## orthorhombic CoF8GaLi2 (#65)
r2SCAN+U shifted to the HSE06 gap results
long-wavelength index of refraction: 1.52
high-frequency dielectric constant ε_∞: 2.30
real part of the complex refractive index at 589 nm: 1.54
optical anisotropy Δn in the long-wavelength limit: 0.125
double refraction for 589 nm light: 0.142
ν_d: 38

## orthorhombic Gd2GeO5 (#62)
r2SCAN results
average Bader charge of Gd: 2.19 e
average Bader charge of Ge: 2.47 e
average Bader charge of O: -1.37 e

## orthorhombic Ca2Pd4Zn3 (#64)
r2SCAN results
product of resistivity and electron mean free path along the least favourable axis: 23.5 ×10⁻¹⁶ Ω m²

## triclinic AgCuO8Se2 (#2)
r2SCAN results
elastic shear modulus: 26.0 GPa
elastic modulus: 66.1 GPa
ν: 0.27
ρ_calc: 4.75 g/cm³
hydrostatic bulk modulus: 38.9 GPa
universal anisotropy index A^U: 1.7

## orthorhombic Au5PtSr6 (#65)
r2SCAN results
remark: metallic, and in good metals electrons carry most of the heat
bulk-to-shear modulus ratio: 2.25
longitudinal elastic wave velocity (v_l): 2.90 km/s
speed of sound (transverse waves): 1.53 km/s
average speed of sound: 1.71 km/s
Debye temperature θ_D: 170 K
lower limit of lattice thermal conductivity: 0.37 W/(m·K)

## triclinic Li2Mn2O11Si4 (#2)
r2SCAN+U results
average Bader volume per Li atom: 3.5 Å³
average Bader volume per Mn atom: 10.1 Å³
average Bader volume per Si atom: 2.8 Å³
average Bader volume per O atom: 16.2 Å³

## RbTlCo2Br8 (P-1)
HSE06 results
magnitude of the largest Co magnetic moment within atomic spheres: 2.86 μB
magnitude of the largest Br magnetic moment within atomic spheres: 0.17 μB

## orthorhombic copper germanate
r2SCAN+rVV10 results
elastic shear modulus: 33.5 GPa
elastic modulus: 85.5 GPa
ν: 0.28
ρ_calc: 5.23 g/cm³
hydrostatic bulk modulus: 48.4 GPa
universal anisotropy index A^U: 5.0
observed: density = 5.11 g/cm³, bulk modulus = 40 GPa (energy-dispersive synchrotron X-ray diffraction)

## orthorhombic PtSe5V (#63)
r2SCAN+rVV10 results
vanadium electric field gradient (V_zz): -3.22 ×10²¹ V/m²
quadrupole asymmetry parameter for vanadium: 0.14
magnitude of e²qQ/h at the V site: 4.05 MHz
position of the highest-frequency peak in the vanadium NQR spectrum: 0.867 MHz

## cubic CuNiPd2 (#225)
r2SCAN results
ΔH_f: 0.0 eV atom⁻¹

## tetragonal iron trialuminide (#136)
r2SCAN results
energy separation ΔE to the next valence band: 0.00 eV

## Tl2CaP4O12 (I-4)
r2SCAN shifted to the HSE06 gap + SOC results
long-wavelength index of refraction: 1.75
high-frequency dielectric constant ε_∞: 3.05
real part of the complex refractive index at 589 nm: 1.77
optical anisotropy Δn in the long-wavelength limit: 0.053
double refraction for 589 nm light: 0.062
ν_d: 37